First-principles data

LiMoN2 (R3m) by GGA-PBE -> volume 9.7 Å³ per atom
Ge3O8Si (Pmm2) by rigid-ion Morse (force field) -> volume 9.1 Å³ per atom
CdPbSSe (P63mc), under uniaxial strain of -0.75% in the [0001] direction by GGA-PBE -> volume 29.5 Å³ per atom
CoGaNa2O4 (P-3m1), under 5 GPa pressure by DFT-LDA -> volume 9.2 Å³ per atom
SSeSn2 (Pmn21) by r2SCAN+rVV10 -> volume 25.9 Å³ per atom
Na4VO4 (I-4) by DFT-LDA -> volume 16.8 Å³ per atom
L10 titanium aluminide by vdW-DF-cx -> volume 15.8 Å³ per atom
Ge2NiPd (Pmn21), under uniaxial strain of -0.5% in the [100] direction by GGA-PBE -> volume 15.5 Å³ per atom
MoS2Se2W (P-6m2), ε_biax = -1.5% in the (0001) plane by rev-vdW-DF2 -> volume 19.0 Å³ per atom
Co2Ni2Sr3Zr3 (Cm), ε_biax = +1% in the (100) plane by GGA-PBEsol -> volume 23.1 Å³ per atom
S2Se6Sn3Ti (P3m1) by DFT-LDA -> volume 23.2 Å³ per atom
GeN4Si2 (Pm), under uniaxial strain of -1.5% in the [010] direction by GGA-PBEsol -> volume 11.0 Å³ per atom
tetragonal NbRu, under uniaxial strain of +0.5% in the [110] direction by SevenNet-0 (machine-learned potential) -> volume 16.2 Å³ per atom; vs lab value: unstrained NbRu (P4/mmm): volume = 15.88 Å³/atom (diffraction)
TaNbP2 (Imm2), +0.5% uniaxial strain along [100] by GGA-PBE -> volume 16.0 Å³ per atom
ScYAlN3 (Imm2) by SevenNet-l3i5 (machine-learned potential) -> volume 11.8 Å³ per atom
Ge2O6ScTa (Fm-3m), under 1.5 GPa pressure by GGA-PBEsol -> volume 12.6 Å³ per atom
thortveitite-type manganese pyrovanadate, under uniaxial strain of +1.2% in the [010] direction by GGA-PBE -> volume 12.7 Å³ per atom; vs lab value: unstrained Mn2V2O7 (C2/m): volume = 12.85 Å³/atom (diffraction)
Bi2Y (Cmce) by GGA-PBE -> volume 30.8 Å³ per atom
rutile tin dioxide (P42/mnm) by r²SCAN -> volume 12.1 Å³ per atom; vs lab value: volume = 11.92 Å³/atom (diffraction)
Al3Cu (Pm-3m) by WC -> volume 14.8 Å³ per atom
hexagonal niobium diboride by DFT-LDA -> volume 9.0 Å³ per atom
AlW (Imma) by GGA-PBE -> volume 15.5 Å³ per atom
AuCu9Ga2 (P3m1), ε_biax = -1.6% in the (0001) plane by GGA-PBE -> volume 13.3 Å³ per atom
CoMnO6Ti2 (R3) by GGA-PBEsol (remark: not the ground state) -> volume 10.1 Å³ per atom
IrRh (Pmmm) by PET-MAD-S 1.6 (machine-learned potential) -> volume 14.0 Å³ per atom
Cu2O (Pn-3m) by rigid-ion Morse (force field) -> volume 13.0 Å³ per atom; vs lab value: volume = 12.97 Å³/atom (diffraction)
GeSi5 (Cm) by Tersoff (force field) -> volume 22.4 Å³ per atom
B2 OsZr by vdW-DF-cx -> volume 17.3 Å³ per atom; vs lab value: volume = 17.37 Å³/atom (diffraction)
Br3CsTl (Fm-3m) by r²SCAN -> volume 40.0 Å³ per atom
ThB12 (thorium dodecaboride) (Fm-3m), under 10 GPa pressure by SevenNet-l3i5 (machine-learned potential) -> volume 8.1 Å³ per atom
P2Se (I41/amd) by PET-OMAD-S (machine-learned potential) -> volume 16.9 Å³ per atom
Cd3HgTe4 (R3m) by GGA-PBEsol -> volume 34.5 Å³ per atom